Simulation summary

formula & symmetry & case & method & V/N [Å³/atom] & observed \\
\hline
Na2AgP & Cmcm & - & r2SCAN meta-GGA & 21 & - \\
orthorhombic In$_2$Al$_2$NAs$_3$ & Amm2, no. 38 & - & r2SCAN meta-GGA & 22 & - \\
trigonal SrSn$_2$Te$_3$ & P-3m1, no. 164 & - & rev-vdW-DF2 & 35 & - \\
rhombohedral Pb$_3$CdS$_2$Se$_2$ & R3m, no. 160 & -3% uniaxial strain along [11-20] & HSE06 hybrid DFT & 27 & - \\
rhombohedral ordered Ca$_{0.5}$Sr$_{0.5}$Se$_{0.5}$Te$_{0.5}$ & R3m, no. 160 & - & WC & 31 & - \\
tetragonal HfTiSi & P4/nmm, no. 129 & - & DFT (PBEsol) & 17 & - \\
NbZnCu4 & F-43m & - & PET-OMat-S (machine-learned potential) & 13 & - \\
rhombohedral ordered Cs$_{0.5}$Rb$_{0.5}$H & R3m, no. 160 & - & SCAN & 29 & - \\
tetragonal Si$_5$CGe$_4$ & I-4m2, no. 119 & - & r²SCAN+SOC & 19 & - \\
LiCuHgPbTe4 & I-4 & - & PET-MAD-S 1.6 (machine-learned potential) & 33 & - \\
AuMgCu₂ & P4/mmm & - & r2SCAN meta-GGA & 14 & - \\
ZrTiS6 & Pm & - & SevenNet-0+D3(BJ) (machine-learned potential) & 19 & - \\
monoclinic ordered HfS$_{0.5}$Se$_{0.5}$Te & Pm, no. 6 & - & HSE06+D3(BJ) & 25 & - \\
Ta5Mo2 & I4/mmm & - & DFT (PBEsol) & 17 & - \\
rhombohedral Ag$_2$TiCl$_6$ & R-3, no. 148 & - & r²SCAN+SOC & 24 & - \\
monoclinic As$_4$O$_5$ & P2$_1$/m, no. 11 & - & HSE06+D3(BJ) & 17 & - \\
monoclinic MnPt$_2$Ni$_2$ & C2/m, no. 12 & - & r2SCAN meta-GGA & 13 & - \\
PbCrF6 & R-3m & - & WC & 12 & - \\
hexagonal CsAgTe & P-6m2, no. 187 & - & DFT (PBEsol) & 36 & - \\
trigonal AuCuAg & P3m1, no. 156 & - & MACE-MPA-0 (machine-learned potential) & 16 & - \\
hexagonal ordered ScSe$_{0.5}$Te$_{0.5}$ & P6$_3$/mmc, no. 194 & - & WC & 22 & - \\
BaCaMo2N2 & P-4m2 & - & r²SCAN+SOC & 19 & - \\
tetragonal ordered TiIn$_{0.5}$Al$_{0.5}$ & P4/mmm, no. 123 & - & WC & 17 & - \\
cubic tin dioxide & Pa-3, no. 205 & - & PBEsol+D3 & 11 & SnO2 (P42/mnm): volume = 11.91 Å³/atom (diffraction) \\